First-principles data

- fcc Au: DFT-PBEsol density of electronic states g(E) within roughly 0.2 eV on either side of the Fermi level 0.283 states/eV per atom, average Fermi velocity 13.38 10⁵ m/s, isotropic shear modulus μ (Hill approximation) 24.59 GPa, Young's modulus (Voigt–Reuss–Hill average) 70.51 GPa, C11 195.1 GPa, C12 168.0 GPa; vs experiment: shear modulus 27 GPa (fcc), Young's modulus 79 GPa, C11 192.9 GPa (fcc, single crystal, 298 K), C12 163 GPa (fcc, 298 K)
- Hf2Zr2C3N (space group R-3m): optB88-vdW density of electronic states g(E) within roughly 0.2 eV on either side of the Fermi level 0.148 states/eV per atom
- BiCuAgPd (space group P3m1, trigonal), in the unit cell of PdAgCuIn: DFT-PBEsol density of electronic states g(E) within roughly 0.2 eV on either side of the Fermi level 0.333 states/eV per atom, direction-averaged ω_p 7.113 eV, intraband plasma frequency ω_p (E ∥ ab) 7.351 eV, Drude ħω_p (c-axis component) 6.611 eV, product of resistivity and electron mean free path, averaged over directions 9.678 10⁻¹⁶ Ω m², (ρλ)_ab 8.835 10⁻¹⁶ Ω m²
- NiMn3N (space group Pm-3m, cubic): DFT-PBE density of electronic states g(E) within roughly 0.2 eV on either side of the Fermi level 0.993 states/eV per atom, degree of spin polarisation around E_F 0.68 %, largest local magnetic moment (spin contribution) 2.179 μ_B
- delta-TaN (space group Fm-3m): DFT-PBEsol density of electronic states g(E) within roughly 0.2 eV on either side of the Fermi level 0.410 states/eV per atom, average Fermi velocity 9.687 10⁵ m/s
- WMo (space group Cmmm), +2.4% biaxial strain in the (100) plane, other dimensions held: DFT (LDA) density of electronic states g(E) within roughly 0.2 eV on either side of the Fermi level 0.568 states/eV per atom, average Fermi velocity 7.522 10⁵ m/s, strain energy E_s 35.96 meV atom⁻¹, average in-plane stress (σ_xx + σ_yy)/2 (tensile > 0) 15.85 GPa
- Cd3SeTe2 (space group P-3m1, trigonal), under 1 GPa pressure: WC (remark: doubtful) density of electronic states g(E) within roughly 0.2 eV on either side of the Fermi level 0.352 states/eV per atom
- WP (space group P-6m2, hexagonal), biaxial ε_∥ = -3%, (0001) plane: TPSS density of electronic states g(E) within roughly 0.2 eV on either side of the Fermi level 0.346 states/eV per atom, average Fermi velocity 7.505 10⁵ m/s
- NiCoSi2 (space group P2_1, monoclinic), uniaxially strained by -3.6% along [100]: DFT-PBEsol density of electronic states g(E) within roughly 0.2 eV on either side of the Fermi level 0.385 states/eV per atom, strain energy E_s 12.07 meV atom⁻¹, σ_uniaxial (tensile > 0) -10.34 GPa
- VMoS4, 2D form, uniaxial strain of +2% in the sheet plane, transverse to the shortest primitive vector: optB86b-vdW density of electronic states g(E) within roughly 0.2 eV on either side of the Fermi level 0.531 states/eV per atom, strain energy E_s 3.778 meV atom⁻¹, uniaxial membrane stress (negative in compression) 2.133 N/m
- BiInAg4 (space group P-6m2, hexagonal): DFT (r2SCAN) density of electronic states g(E) within roughly 0.2 eV on either side of the Fermi level 0.281 states/eV per atom
- ReMoP2Cl2 (space group Cm, monoclinic), biaxial ε_∥ = -4.5%, (100) plane: DFT (LDA) density of electronic states g(E) within roughly 0.2 eV on either side of the Fermi level 0.480 states/eV per atom
- PbSn2Si (space group P3m1, trigonal), in the unit cell of Sn2GeSi: DFT-PBEsol density of electronic states g(E) within roughly 0.2 eV on either side of the Fermi level 0.167 states/eV per atom
- SnAgCa2 (space group Amm2, orthorhombic), biaxial ε_∥ = +1.2%, (100) plane: DFT-PBEsol (remark: doubtful: the k-mesh, or the interpolation on it, may be too coarse) density of electronic states g(E) within roughly 0.2 eV on either side of the Fermi level 0.559 states/eV per atom, average Fermi velocity 4.193 10⁵ m/s
- PtBaSi3 (space group I4mm, tetragonal): PW91 density of electronic states g(E) within roughly 0.2 eV on either side of the Fermi level 0.336 states/eV per atom
- MnP-type PtGe (space group Pnma, orthorhombic): DFT-PBEsol density of electronic states g(E) within roughly 0.2 eV on either side of the Fermi level 0.242 states/eV per atom